Formula & Space group & Case & Functional & Remark & Result & experiment \\
\hline
Ti$_2$CsSe$_3$S & R$\bar{3}$m, #166 & (0001)-oriented surface & PBE & - & surface energy 0.2 J/m² & - \\
Sr(OH)Br & C2/m & - & r2SCAN & - & magnetic moment 0.0 μB per atom & - \\
3C-Ag & - & without spin polarization & r2SCAN+rVV10 & - & volume 17 Å³ per atom & Ag (Fm-3m): volume = 17.06 Å³/atom (diffraction) \\
AlSb containing 10^20.1 Hg atoms/cm³, grown at 900 °C and anion richness 0.95 (0 = anion-poor, 1 = anion-rich) & - & - & VASP (PBEsol) & - & log10 of the holes per cm³ 20.10; supersaturation 0.0336 eV & - \\
AlZn$_2$LiSe$_4$ & I$\bar{4}$, #82 & - & r2SCAN & - & calculated band gap 2.6 eV & - \\
three-coordinate oxygen vacancy neighboring titanium and aluminum in HfO$_2$ at a relative chemical potential Δμ(O) of −1.6 eV & - & - & VASP (HSE06 single points, Freysoldt) & Fermi level 2 eV below the conduction edge & formation energy 3.43 eV & - \\
excess hole in strained corundum-type Ga$_2$O$_3$ (ε = +1%, −2%) & - & - & our DFT code (PBEsol+U) & - & self-trapping energy 0.975 eV; hopping barrier 0.497 eV; optical depth 2.70 eV & - \\
As$_2$TeSe$_2$ & P2$_1$/c, #14 & - & r2SCAN+rVV10 & - & formation energy -0.1 eV per atom & - \\
AlNaK$_4$O$_4$ & I222, #23 & - & r2SCAN+U, at the ground state's structure & - & estimated depth of Eu²⁺'s 5d level below the conduction band 0.96 eV & - \\
CuLaSe$_2$ & P2$_1$/c, #14 & $\mathrm{H_{i}}$ center & r2SCAN, against HSE06's band edges & - & defect's donor level, below the conduction-band bottom 1.04 eV; interstitial hydrogen's acceptor level above the valence-band top 0.74 eV; defect's deepest level, from the nearer band edge 0.74 eV & - \\
PbNi$_2$Gd$_2$ & Cmmm, #65 & - & r2SCAN & - & density 10.03 g/cm³; energy above competing phases 27 meV/atom; cohesive energy 4.51 eV/atom; states at Fermi level 0.66 per eV per atom & - \\
Li2HfCu & P4/nmm & - & r2SCAN & - & volume 18 Å³ per atom & - \\